Calculated properties

* CoSb$_3$ (cobalt antimonide) (Im-3, no. 204): PBE+U polycrystalline shear modulus G 57.1 GPa, aggregate Young's modulus 139 GPa, isotropic Poisson's ratio 0.221, C$_{11}$ 179 GPa, C$_{12}$ 35.4 GPa, C$_{13}$ 35.4 GPa [experimental value: shear modulus 61 GPa (skutterudite, 298 K, 99% dense), Young's modulus 136 GPa (skutterudite, 298 K, 99% dense), Poisson's ratio 0.23 (skutterudite, 298 K, 99% dense)]
* orthorhombic Ni$_2$Si: OFR2 polycrystalline shear modulus G 68.5 GPa, aggregate Young's modulus 186 GPa, isotropic Poisson's ratio 0.356, C$_{11}$ 245 GPa, C$_{12}$ 165 GPa, C$_{13}$ 160 GPa [experimental value: Young's modulus 160.88 GPa]
* zincblende InP (F-43m, no. 216): revPBE polycrystalline shear modulus G 30.7 GPa, aggregate Young's modulus 77.9 GPa, isotropic Poisson's ratio 0.267, C$_{11}$ 82.8 GPa, C$_{12}$ 42.0 GPa, C$_{13}$ 42.0 GPa [experimental value: shear modulus 34.3 GPa (isotropic average of measured elastic constants), Young's modulus 89 GPa, Poisson's ratio 0.369 (zincblende, 300 K, stress and strain within {111} plane; derived from measured elastic constants, ultrasonic wave velocity), C11 102.2 GPa (single crystal, 298 K), C12 57.6 GPa (single crystal, 298 K)]
* hexagonal VB$_2$: revTPSS polycrystalline shear modulus G 262 GPa, aggregate Young's modulus 610 GPa, isotropic Poisson's ratio 0.163, C$_{11}$ 718 GPa, C$_{12}$ 122 GPa, C$_{13}$ 136 GPa [experimental value: Young's modulus 510 GPa]
* delta-MoN (P6$_3$mc, no. 186): AM05 polycrystalline shear modulus G 236 GPa, aggregate Young's modulus 584 GPa, isotropic Poisson's ratio 0.237, C$_{11}$ 590 GPa, C$_{12}$ 205 GPa, C$_{13}$ 246 GPa [experimental value: shear modulus 190 GPa (ultrasonic sound velocities)]
* PbAlO(BO3) (Pnma): RPBE polycrystalline shear modulus G 40.7 GPa, aggregate Young's modulus 101 GPa, isotropic Poisson's ratio 0.236, C$_{11}$ 62.4 GPa, C$_{12}$ 26.5 GPa, C$_{13}$ 59.0 GPa
* CdSiP$_2$ chalcopyrite: revTPSS polycrystalline shear modulus G 36.8 GPa, aggregate Young's modulus 95.4 GPa, isotropic Poisson's ratio 0.298, C$_{11}$ 118 GPa, C$_{12}$ 57.1 GPa, C$_{13}$ 65.0 GPa
* SnNb$_2$C MAX phase: SCAN polycrystalline shear modulus G 84.9 GPa, aggregate Young's modulus 219 GPa, isotropic Poisson's ratio 0.289, C$_{11}$ 263 GPa, C$_{12}$ 105 GPa, C$_{13}$ 140 GPa [experimental value: Young's modulus 216 GPa (211 MAX phase)]
* CdI2-type CoBr$_2$: HSE06+D3 (remark: D3 may have made this false; near a switch in D3) polycrystalline shear modulus G 14.6 GPa, aggregate Young's modulus 37.4 GPa, isotropic Poisson's ratio 0.280, C$_{11}$ 78.1 GPa, C$_{13}$ 11.3 GPa, C$_{33}$ 31.2 GPa
* perovskite SnBaO$_3$: optB88-vdW polycrystalline shear modulus G 94.0 GPa, aggregate Young's modulus 231 GPa, isotropic Poisson's ratio 0.229, C$_{11}$ 266 GPa, C$_{12}$ 79.6 GPa, C$_{13}$ 79.6 GPa [experimental value: shear modulus 99.9 GPa (ceramic, 298 K, 95% dense), Young's modulus 244 GPa (cubic, ceramic, 298 K, about 95% dense), Poisson's ratio 0.22 (cubic, ceramic, 298 K, about 95% dense, derived from measured E and G)]
* KCN (Pmmn): rVV10 polycrystalline shear modulus G 6.30 GPa, aggregate Young's modulus 17.1 GPa, isotropic Poisson's ratio 0.356
* Mn$_2$Al$_3$Si$_3$O$_{14}$H$_3$ (P2$_1$/m, no. 11): r²SCAN polycrystalline shear modulus G 83.9 GPa, aggregate Young's modulus 211 GPa, isotropic Poisson's ratio 0.260, C$_{11}$ 236 GPa, C$_{12}$ 96.8 GPa, C$_{13}$ 88.5 GPa
* Na$_3$Li(SO$_4$)$_2$·6H$_2$O (R3c, no. 161): PBE+D3 polycrystalline shear modulus G 16.2 GPa, aggregate Young's modulus 41.9 GPa, isotropic Poisson's ratio 0.291, C$_{11}$ 57.0 GPa, C$_{12}$ 23.1 GPa, C$_{13}$ 20.9 GPa
* alpha-BiB3O6 (C2): PBE+D3 polycrystalline shear modulus G 28.1 GPa, aggregate Young's modulus 70.3 GPa, isotropic Poisson's ratio 0.249, C$_{11}$ 204 GPa, C$_{12}$ 65.2 GPa, C$_{13}$ 64.8 GPa
* SrIn2As2 (P63/mmc): BEEF-vdW polycrystalline shear modulus G 26.9 GPa, aggregate Young's modulus 65.8 GPa, isotropic Poisson's ratio 0.224, C$_{11}$ 77.1 GPa, C$_{12}$ 19.9 GPa, C$_{13}$ 21.3 GPa
* tetragonal GaAgS$_2$: B3LYP polycrystalline shear modulus G 23.3 GPa, aggregate Young's modulus 61.5 GPa, isotropic Poisson's ratio 0.321, C$_{11}$ 79.6 GPa, C$_{12}$ 46.3 GPa, C$_{13}$ 47.6 GPa [experimental value: shear modulus 19 GPa, Young's modulus 52 GPa, Poisson's ratio 0.37, C11 87.9 GPa (chalcopyrite, Brillouin scattering), C12 58.4 GPa (tetragonal, single crystal, 298 K), C13 59.6 GPa (average of published measurements)]
* calcite CaCO$_3$ (R-3c, no. 167): MS2 polycrystalline shear modulus G 33.4 GPa, aggregate Young's modulus 87.9 GPa, isotropic Poisson's ratio 0.317, C$_{11}$ 156 GPa, C$_{12}$ 61.1 GPa, C$_{13}$ 58.1 GPa [experimental value: shear modulus 32 GPa (calcite, 298 K, polycrystalline average), Young's modulus 85 GPa (calcite), Poisson's ratio 0.31 (calcite), C11 144.5 GPa (calcite, single crystal, 298 K), C12 53.9 GPa (calcite), C13 53.5 GPa (Brillouin spectroscopy)]
* delafossite PdCoO$_2$ (R-3m, no. 166): vdW-DF-cx polycrystalline shear modulus G 89.3 GPa, aggregate Young's modulus 237 GPa, isotropic Poisson's ratio 0.325, C$_{11}$ 334 GPa, C$_{12}$ 134 GPa, C$_{13}$ 149 GPa
* ilmenite FeTiO3 (R-3): MS2 polycrystalline shear modulus G 97.9 GPa, aggregate Young's modulus 257 GPa, isotropic Poisson's ratio 0.314, C$_{11}$ 381 GPa, C$_{12}$ 204 GPa, C$_{13}$ 164 GPa
* rocksalt EuSe: optB86b-vdW polycrystalline shear modulus G 34.6 GPa, aggregate Young's modulus 83.9 GPa, isotropic Poisson's ratio 0.215, C$_{11}$ 134 GPa, C$_{12}$ 6.8 GPa, C$_{13}$ 6.8 GPa [experimental value: C11 116 GPa (cubic, 77 K), C12 12 GPa (cubic, 77 K)]
* Ca3Al2Si3O12 (Ia-3d): PBE+D3 polycrystalline shear modulus G 102 GPa, aggregate Young's modulus 251 GPa, isotropic Poisson's ratio 0.239, C$_{11}$ 305 GPa, C$_{12}$ 88.1 GPa, C$_{13}$ 88.1 GPa [experimental value: shear modulus 107 GPa (cubic garnet, single crystal, resonant ultrasound spectroscopy), Poisson's ratio 0.24 (grossular, isotropic mean value for mineral), C11 321.7 GPa (grossular, garnet, single crystal, 298 K, 99 mol% grossular), C12 91.2 GPa (grossular, garnet, single crystal, 298 K, 99 mol% grossular)]
* AlO$_2$H (Pmn2$_1$, no. 31): BEEF-vdW polycrystalline shear modulus G 117 GPa, aggregate Young's modulus 271 GPa, isotropic Poisson's ratio 0.158, C$_{11}$ 395 GPa, C$_{12}$ 65.0 GPa, C$_{13}$ 103 GPa [experimental value: shear modulus 145.2 GPa (single crystal, Brillouin scattering)]
* chalcopyrite SnZnAs$_2$: HSE06+D3 polycrystalline shear modulus G 36.7 GPa, aggregate Young's modulus 93.5 GPa, isotropic Poisson's ratio 0.273, C$_{11}$ 99.7 GPa, C$_{12}$ 52.9 GPa, C$_{13}$ 52.7 GPa [experimental value: Young's modulus 98 GPa]
* 3C-GaP: RPBE polycrystalline shear modulus G 49.8 GPa, aggregate Young's modulus 121 GPa, isotropic Poisson's ratio 0.216, C$_{11}$ 119 GPa, C$_{12}$ 47.2 GPa, C$_{13}$ 47.2 GPa [experimental value: shear modulus 56.5 GPa, Young's modulus 139 GPa (polycrystal, 298 K), Poisson's ratio 0.31 (single crystal), C11 141.2 GPa (single crystal, 300 K), C12 62 GPa]
* Ce$_7$Ni$_3$ intermetallic (P6$_3$mc, no. 186): revPBE polycrystalline shear modulus G 17.4 GPa, aggregate Young's modulus 45.7 GPa, isotropic Poisson's ratio 0.309, C$_{11}$ 62.1 GPa, C$_{12}$ 29.1 GPa, C$_{13}$ 26.3 GPa
* hcp Tm: BEEF-vdW polycrystalline shear modulus G 31.1 GPa, aggregate Young's modulus 76.7 GPa, isotropic Poisson's ratio 0.232, C$_{11}$ 90.1 GPa, C$_{12}$ 29.4 GPa, C$_{13}$ 23.9 GPa [experimental value: shear modulus 30.4 GPa (hcp, 300 K), Young's modulus 74 GPa (CRC handbook value), Poisson's ratio 0.213 (hcp, 300 K), C11 92.5 GPa (ultrasonic velocities at room temperature), C12 33.5 GPa (ultrasonic velocities at room temperature)]
* hcp Y: revTPSS polycrystalline shear modulus G 28.0 GPa, aggregate Young's modulus 68.8 GPa, isotropic Poisson's ratio 0.229, C$_{11}$ 80.8 GPa, C$_{12}$ 25.8 GPa, C$_{13}$ 20.8 GPa [experimental value: shear modulus 25.5 GPa (α), Young's modulus 66 GPa, Poisson's ratio 0.243 (298 K), C11 78 GPa, C12 28.5 GPa (hexagonal, single crystal, 298 K, adiabatic), C13 21 GPa (hcp, single crystal, 300 K)]
* CaB$_6$ (calcium boride) (Pm-3m, no. 221): PBE0 polycrystalline shear modulus G 91.6 GPa, aggregate Young's modulus 230 GPa, isotropic Poisson's ratio 0.255, C$_{11}$ 460 GPa, C$_{12}$ 4.7 GPa, C$_{13}$ 4.7 GPa [experimental value: Young's modulus 451 GPa (298 K)]
* antifluorite Na$_2$S (Fm-3m, no. 225): PBE+D3 polycrystalline shear modulus G 19.1 GPa, aggregate Young's modulus 47.9 GPa, isotropic Poisson's ratio 0.250, C$_{11}$ 57.6 GPa, C$_{12}$ 19.1 GPa, C$_{13}$ 19.1 GPa [experimental value: C11 81.4 GPa (antifluorite), C12 33.4 GPa (antifluorite)]
* orthorhombic BeSiN$_2$ (Pna2$_1$, no. 33): revTPSS polycrystalline shear modulus G 173 GPa, aggregate Young's modulus 414 GPa, isotropic Poisson's ratio 0.195, C$_{11}$ 496 GPa, C$_{12}$ 124 GPa, C$_{13}$ 79.6 GPa
* rock-salt TiN (Fm-3m): r²SCAN+D4 polycrystalline shear modulus G 208 GPa, aggregate Young's modulus 507 GPa, isotropic Poisson's ratio 0.220, C$_{11}$ 637 GPa, C$_{12}$ 133 GPa, C$_{13}$ 133 GPa [experimental value: shear modulus 173 GPa (Brillouin scattering), Young's modulus 345 GPa, Poisson's ratio 0.25, C11 625 GPa (cubic), C12 165 GPa (cubic)]
* CuAl2-type NiZr$_2$: r²SCAN+D4 polycrystalline shear modulus G 18.0 GPa, aggregate Young's modulus 51.4 GPa, isotropic Poisson's ratio 0.431, C$_{11}$ 167 GPa, C$_{12}$ 137 GPa, C$_{13}$ 89.8 GPa [experimental value: C11 154.77 GPa (single crystal, 293 K), C12 128.2 GPa (single crystal, 293 K), C13 85 GPa (CuAl2 (C16) type); NiZr2 (I4/mcm): Young's modulus 76.82 GPa (polycrystal, film, nanoindentation)]